Benchmark for Zr3V2Ga4 (Pnma)

### Volume
| source | value | notes |
|---|---|---|
| DFT-r2SCAN | 17.49 Å³/atom | calculated |
| experiment | 17.62 Å³/atom | diffraction |